crystal & symmetry & system & method & remark & result & expt. \\
\hline
tetragonal CuLaBN & P4/nmm & - & PBEsol & - & bulk elastic modulus 146 GPa & - \\
cubic aluminium monotelluride & Fm$\bar{3}$m & - & r2SCAN & - & mean atomic volume 24.9 A^3/atom & - \\
tetragonal Cs$_{2}$TeCl$_{2}$Br$_{4}$ & I4/mmm & - & r2SCAN & - & bulk elastic modulus 12 GPa & - \\
tetragonal ordered In$_{0.2}$Ga$_{0.8}$P & I$\bar{4}$m2 & - & r2SCAN & - & unit-cell parameter a 3.913 angstrom; c-axis length 27.81 angstrom; volumetric mass density 4.280 g/cm3; average nearest-neighbor distance ⟨d$_{NN}$⟩ 2.385 angstrom & - \\
hexagonal Mo$_{6}$Ge$_{2}$P & P$\bar{6}$2m & - & r²SCAN-L & - & D(E) averaged from about 0.2 eV below to about 0.2 eV above E$_{F}$ 0.778 states/eV per atom & - \\
rhombohedral ordered GaP$_{0.2}$As$_{0.6}$Sb$_{0.2}$ & R3m & ε_[11$\bar{2}$0] = +1.5%, uniaxial & r2SCAN & - & mean atomic volume 23.6 A^3/atom & - \\
hexagonal titanium(IV) selenide & P6$_{3}$mc & +0.8% (0001) biaxial strain & optB88-vdW & - & softest optical mode frequency at q = 0 (negative if unstable) 27.82 cm⁻¹ & - \\
CsCuC2 & P4/mmm & - & LDA & doubtful & hole conductivity effective mass (directional harmonic mean) 0.673 m_e & - \\
elemental ruthenium & - & ε_[11$\bar{2}$0] = +3%, uniaxial & LDA & - & mean atomic volume 13.3 A^3/atom & unstrained Ru (P63/mmc): volume 13.57 Å³/atom (diffraction) \\
monoclinic Pt$_{5}$Ta & C2/m & - & HSE06 & without LO-TO splitting & ω$_{max}$(Γ) 180 cm⁻¹ & - \\
MgLu2SiO6 & I4/m & - & PBEsol & - & ε(0) 37.5 & - \\
orthorhombic Nb$_{2}$Zr$_{2}$CO$_{3}$ & Cmmm & - & MACE-MPA-0 (machine-learned potential) & doubtful: it relaxed to a cell whose proportions differ from the given one's by over 8% & formation energy per atom -1.79 eV per atom & - \\
rhombohedral Al$_{7}$As$_{2}$Sb$_{5}$ & R3m & - & HSE06 & - & unit-cell parameter a 4.268 angstrom; c-axis length 73.18 angstrom; volumetric mass density 4.089 g/cm3; average nearest-neighbor distance ⟨d$_{NN}$⟩ 2.579 angstrom; minimum first-shell distance around As 2.470 angstrom; distance from arsenic to the furthest atom in its first coordination sphere 2.567 angstrom & - \\
BeZnSeTe & Pmm2 & +3.6% uniaxial strain along [001], other dimensions held & DD-r²SCANH & - & computed minimum direct band gap 2.556 eV & - \\
rhombohedral Al$_{5}$W & R32 & - & r2SCAN & - & softest optical mode frequency at q = 0 (negative if unstable) 160.4 cm⁻¹ & - \\
trigonal AlGa$_{2}$N$_{3}$ & P3m1 & under an applied pressure of 20 GPa & HSE06 & - & computed E$_{gap}$ 4.28 eV & AlGa2N3 (alloy, P63mc): band gap 4.09 eV (film, photoluminescence peak) \\